Computed values

[PET-OMAD-S (machine-learned potential)] tetragonal InGa6AlN8 (#111): isotropic average of the lattice thermal conductivity tensor at 300 K = 57.85 W/m-K, in-plane (⊥ c) lattice thermal conductivity at 300 K = 62.36 W/m-K, lattice contribution to the c-axis thermal conductivity at 300 K = 48.83 W/m-K, direction-averaged lattice contribution to the thermal conductivity at 300 K with every element isotopically pure = 60.82 W/m-K
[HSE06] hexagonal SrPtAs (#194) (remark: doubtful: it includes the strain energy of another functional's geometry): formation energy from the elements = -1.14 eV atom⁻¹
[HSE03] orthorhombic CrRh (#51): wavenumber of the lowest-lying optical phonon at the Brillouin zone centre (negative if imaginary) = -207.1 1/cm
[HSE06] NiAs-type titanium(II) selenide, (11-20) plane strained biaxially by -2%: wavenumber of the lowest-lying optical phonon at the Brillouin zone centre (negative if imaginary) = 182.3 1/cm
[r²SCAN+rVV10] beta-NiMn, uniaxial [111] strain of +3%: density of states within about 0.2 eV of the Fermi energy = 0.529 states/eV per atom, mean carrier speed at the Fermi energy = 4.213 10⁵ m/s, electron spin polarization in an energy window around EF = -39.49 %, maximum atom-resolved spin moment = 3.875 μ_B, strain energy per atom = 9.821 meV/atom, uniaxial stress σ (positive in tension) = 8.305 GPa
[r2SCAN] tetragonal MgHfZrIn3 (#139): crystallographic density Dx = 8.075 g cm⁻³, mean nearest-neighbour distance = 3.123 Å, a-axis length = 4.440 Å, lattice parameter c = 26.64 Å, mean bond length at the Hf site for 12-fold coordination = 3.134 Å, mean bond length at the Zr site for 12-fold coordination = 3.134 Å
[HSE06] orthorhombic Mg2ZnSn3O6 (#42): computed bandgap energy = 2.71 eV
[PBEsol] rhombohedral Rh4Bi4Se3S (#146), uniaxial [11-20] strain of +1.6%: mean atomic volume = 20.4 Å3/atom
[SOGGA] rhombohedral HgCd4STe4 (#160): mean atomic volume = 31.9 Å3/atom
[OFR2] rhombohedral ordered Sn0.4Si0.4Ge0.2 (#160), uniaxial [0001] strain of -1.6%: density of states within about 0.2 eV of the Fermi energy = 0.032 states/eV per atom
[PET-OMAD-S (machine-learned potential)] orthorhombic Al3P2As (#31): formation energy from the elements = -0.52 eV atom⁻¹
[rVV10] Ta6Te3S (Amm2), -1% uniaxial strain along [010]: density of states within about 0.2 eV of the Fermi energy = 0.630 states/eV per atom, strain energy per atom = 1.337 meV/atom, uniaxial stress σ (positive in tension) = -1.922 GPa
[r2SCAN] L12 TaRh3 (#221), +2.4% strain along the [001] axis, no transverse cell relaxation (remark: without LO-TO splitting): highest phonon wavenumber at q = 0 (without LO–TO splitting) = 218 1/cm
[PBEsol] hexagonal Ca4Ta2O9 (#176): Debye characteristic temperature from elastic data = 425.7 K
[r2SCAN] rhombohedral TiVMo2O6 (#146) (remark: doubtful): wavenumber of the lowest-lying optical phonon at the Brillouin zone centre (negative if imaginary) = 57.67 1/cm
[PBEsol] orthorhombic Al3GaPAsSb2 (#38): mean atomic volume = 25.1 Å3/atom
[PET-OMat-S (machine-learned potential)] orthorhombic BaAg2AlSn (#44): wavenumber of the lowest-lying optical phonon at the Brillouin zone centre (negative if imaginary) = 48.84 1/cm
[HSE06] triclinic SrB2ZrS3O3 (#1): wavenumber of the lowest-lying optical phonon at the Brillouin zone centre (negative if imaginary) = 79.73 1/cm
[HSE06] cubic Cu3AsS4 (#215), (001) plane strained biaxially by +0.8% (remark: doubtful): computed smallest direct gap = 0.840 eV; vs experiment: unstrained Cu3AsS4 (Pmn21): smallest direct gap 1.44 eV (optical and photocurrent spectra)
[HSE06] rhombohedral ZrNiSi4 (#166): density of states within about 0.2 eV of the Fermi energy = 0.198 states/eV per atom
[PBEsol] Mg4ZnTe5 (R3m) (remark: without LO-TO splitting): highest phonon wavenumber at q = 0 (without LO–TO splitting) = 284 1/cm
[HSEsol+SOC] monoclinic ordered CdS0.75Te0.25 (#8), uniaxial [100] strain of -1%: computed smallest direct gap = 1.162 eV, strain energy per atom = 0.398 meV/atom, uniaxial stress σ (positive in tension) = -0.474 GPa
[r2SCAN] tetragonal Cu2HgPbS4 (#121): formation energy from the elements = -0.31 eV atom⁻¹
[HSE06] cubic CuLi (#221) (remark: without LO-TO splitting): highest phonon wavenumber at q = 0 (without LO–TO splitting) = 362 1/cm
[BLYP] chalcopyrite cadmium silicon diphosphide, uniaxial [100] strain of +1.5%: computed smallest direct gap = 1.349 eV; vs experiment: unstrained CdSiP2 (I-42d): smallest direct gap 2.65 eV (298 K)
[LMBJ] monoclinic InGa2PAs2 (#8): reciprocal of the direction-averaged inverse hole effective mass = 0.210 m0
[PBEsol] monoclinic KRb3Pd2O4 (#8): VRH shear modulus G = 24.15 GPa, E_VRH = 63.74 GPa, maximum zone-centre vibrational frequency of the computational cell = 518.8 1/cm, enthalpy of mixing ΔH_mix from the Immm end members Rb2PdO2 and K2PdO2 = 3.744 meV/atom, Poisson's ratio from the Hill-averaged bulk and shear moduli = 0.320, vL (polycrystal) = 4.051 km/s
[r2SCAN] Ta3AlC2 MAX phase, uniaxial [0001] strain of +1% (remark: without LO-TO splitting): highest phonon wavenumber at q = 0 (without LO–TO splitting) = 693 1/cm
[RPA@PBEsol] L12 PtNi3 (#221) (remark: doubtful: it includes the strain energy of another functional's geometry): formation energy from the elements = -0.09 eV atom⁻¹
[rSCAN] tetragonal ordered HgS0.5Se0.5 (#115): computed bandgap energy = 0.00 eV
[r²SCAN+D4] orthorhombic RbAuH2I4 (#23): electron band mass = 0.41 m0
[GAM] K4InI5 (I4/m): electron band mass = 0.46 m0